With DFT (LDA), we obtain for NbCoSi [P-62m] a cell volume per atom of 12.8 Å^3/atom.

Calculations on IrNi3CuAl5 [P4mm] with DFT-PBEsol yield a cell volume per atom of 12.3 Å^3/atom.

Measurements on PbSe (Fm-3m) find a volume of 28.71 Å³/atom (diffraction). With DFT-PBEsol, we obtain for rock-salt lead(II) selenide [Fm-3m] a cell volume per atom of 28.4 Å^3/atom.

With DFT-PBE, we obtain for Zr5SiN8 [R-3m] a cell volume per atom of 12.9 Å^3/atom.

With MACE-MPA-0 (machine-learned potential), we obtain for Y2HfTiO7 [Cm] a cell volume per atom of 13.0 Å^3/atom.

With WC, we obtain for TiHfCN [P4/mmm] a cell volume per atom of 10.8 Å^3/atom.

With optB88-vdW, we obtain for 2H-WSSe ((0001) in-plane biaxial strain of +1%) a cell volume per atom of 20.0 Å^3/atom.

Experiment gives Ta2O5 (Pmmm) at ambient pressure a volume of 12.73 Å³/atom (diffraction). Calculations on Ta2O5 [Cmmm] (at 7.5 GPa) with DFT-PBE yield a cell volume per atom of 13.7 Å^3/atom.